DFT results

* WReO6 in P4/mmm, at 6 GPa: GGA-PBE mean atomic volume 13.5 Å3/atom
* Mn-Ag-Al compound MnAgAl2 in P4/mmm: MACE-MPA-0 (machine-learned potential) mean atomic volume 14.7 Å3/atom
* cubic BaMoO3, at 10 GPa: GGA-PBE mean atomic volume 12.7 Å3/atom
* ordered Ga0.5Al0.5N in Cm: DFT-LDA mean atomic volume 10.7 Å3/atom
* ordered CuIn0.5Al0.5O2 in Imm2: GGA-PBEsol mean atomic volume 11.8 Å3/atom
* Zr3O in P6322, -1% uniaxial strain along [11-20]: MACE-MPA-0 (machine-learned potential) mean atomic volume 18.2 Å3/atom [lab value: unstrained Zr3O (R-3c): volume = 17.83 Å³/atom (diffraction)]
* matlockite-type BaFCl in P4/nmm, at 4.5 GPa: r²SCAN mean atomic volume 21.6 Å3/atom [lab value: BaFCl (P4/nmm) at ambient pressure: volume = 23.25 Å³/atom (diffraction)]
* ordered PbS0.25Se0.75 in Pmm2: rev-vdW-DF2 mean atomic volume 28.7 Å3/atom
* SnTiS4 (tin titanium sulfide) in P2/m: PBE+D3(BJ) mean atomic volume 20.5 Å3/atom
* Pd-Ni-In compound PdNi6In5 in Imm2, (001) biaxial strain, ε = +2%: SevenNet-l3i5 (machine-learned potential) mean atomic volume 17.3 Å3/atom
* In3GaP4 in P-4m2, -0.8% biaxial strain in the (001) plane: GGA-PBE mean atomic volume 24.8 Å3/atom
* InP in Pa-3: GGA-PBEsol mean atomic volume 23.0 Å3/atom [lab value: InP (F-43m): volume = 25.27 Å³/atom (diffraction)]
* Sn2GeSe6 in C2/m: CHGNet 0.3.0+D3(BJ) (machine-learned potential) mean atomic volume 23.7 Å3/atom
* Ag-Cu-Al compound Ag2CuAl9 in P4/mmm, (001) biaxial strain, ε = +0.8%: r²SCAN mean atomic volume 16.0 Å3/atom
* Zr2PtNiSi4 (zirconium platinum nickel silicide) in Pm: SevenNet-l3i5 (machine-learned potential) mean atomic volume 16.7 Å3/atom
* Si11C in Pm: GGA-PBE mean atomic volume 18.5 Å3/atom